Calculated properties

Crystal; Symmetry; System; Theory; Remark; Theoretical band gap [eV]; experimental value
W2S3Se; Pm; -; DFT (PBE); -; 0.87; -
zirconium platinum selenide ZrPtSe4; P2/m, No. 10; -; DFT-LDA; -; 0.00; -
(010)-oriented ordered PdGe0.5Si0.5 surface; Pmc2_1, No. 26; 6.3 Å thick film; DFT (PBE); -; 0.00; -
ordered Ba0.5Sr0.5TiO3; P4/mmm, No. 123; -; DFT (PBE); -; 1.83; Ba0.5Sr0.5TiO3 (alloy, Pm-3m): optical gap 3.05 eV (film, spin-coated at 5500 rpm on Si(100), annealed 850 C, reflectance Tauc plot)
(100)-oriented BrIn2P surface; Pmn2_1, No. 31; 6.2 Å thick film; RPBE; -; 0.37; -
ZrSiO4; F-43m; (110) surface, 5.8 Å film; HSE06@PBE; -; 3.05; bulk ZrSiO4 (I41/amd): band gap 7.1 eV (estimate from synchrotron-excited luminescence spectra)
ordered HfSn0.25Ge0.25Si0.5O4; P-4m2, No. 115; -; DFT-LDA; -; 3.61; -
Mg3P2; P-3m1; -; HSE06@PBE; -; 1.87; Mg3P2 (Ia-3): band gap 1.6 eV (approximate value)
cubic Rb3Bi; Fm-3m; -; PBE0; -; 1.18; -
scandium indium oxide ScInO3; R3c, No. 161; (11-20) facet, 5.4 Å thick film; DFT (PBEsol); -; 2.07; -
(010)-oriented intermetallic AgAu2 surface; Immm, No. 71; 4.1 Å thick film; DFT (PBEsol); -; 0.00; -
Zn3SeTe2; Imm2; -; DFT (PBEsol); -; 1.03; -
titanium orthosilicate (TiSiO4); Cmmm, No. 65; (100) facet, 15.7 Å thick film; HSEsol; -; 2.41; -
cubic SrF2; Fm-3m; (110) surface, 8.2 Å film; DFT (PBEsol); -; 5.64; -
zinc-blende GaAs; F-43m; (110) surface, 10.1 Å film; HSE06 hybrid DFT; -; 1.37; bulk GaAs (zincblende, F-43m): band gap 1.42 eV (300 K, spectroscopic ellipsometry)
ordered Mg0.4Cd0.4Hg0.2Te; C2, No. 5; -; HSE06@PBE; -; 1.74; -
sodium antimonite (NaSbO2); C2/c, No. 15; (001) facet, 10.9 Å thick film; r2SCAN meta-GGA; -; 2.03; -
(001)-oriented cubic rhodium silicide surface; P2_13, No. 198; 7.1 Å thick film; DFT (PBEsol); -; 0.00; -
chromium(III) oxychloride (CrOCl); -; two-dimensional (2D) nanosheet; HSE06 hybrid DFT; -; 3.36; -
(110)-oriented OSZn2 surface; P4/mmm, No. 123; 4.7 Å thick film; revPBE; -; 1.53; ZnO0.5S0.5 (alloy): band gap 2.6 eV (film)
GaSSb3Se3Te2; -; two-dimensional (2D) nanosheet; DFT (PBEsol); -; 0.21; -
rhombohedral BiI3; R-3; sheet, 1 layer; LDA (VWN); -; 2.44; BiI3 (6-layer polytype, R-3): band gap 2.8 eV (film, 1 layer, scanning tunnelling spectroscopy)
wurtzite InN; P63mc; -; HSE06 hybrid DFT; -; 0.85; band gap 0.7 eV (approximate)
K2PdO2; Immm; (010) surface, 10.5 Å film; DFT-LDA; -; 0.15; -
ferroelectric orthorhombic hafnia; -; -; HSEsol; -; 5.93; HfO2 (phase not stated): band gap 5.9 eV
zinc-blende indium(III) phosphide; F-43m, No. 216; -; HSEsol; -; 1.15; band gap 1.35 eV (sphalerite, at Γ)
GeSi2; Imma; (010) surface, 17.5 Å film, hydrogen-capped; GLLB-SC; -; 1.17; -
(0001)-oriented 4H-germanium surface; -; 13.3 Å slab, dangling bonds saturated with H; HSEsol; -; 0.71; -
Ge2S3Se3Sn; P31m, No. 157; two-dimensional (2D) nanosheet, 2L; PBE+D3(BJ); -; 0.23; -
(11-20)-oriented ordered Mg0.5Zn0.5O surface; P3m1, No. 156; 9.9 Å thick film; PBE+D3(BJ); -; 2.08; Mg0.5Zn0.5O (alloy, P63mc): band gap 4.5 eV (film)
InGaSe2; P63mc; sheet, 2 layers; HSE06@PBE; -; 1.68; -
PtSe3TeTi; Pm, No. 6; two-dimensional (2D) nanosheet, 1-layer-thick film; r2SCAN+D3(BJ); doubtful: the gap is so narrow that the bands may be crossed or inverted; 0.06; -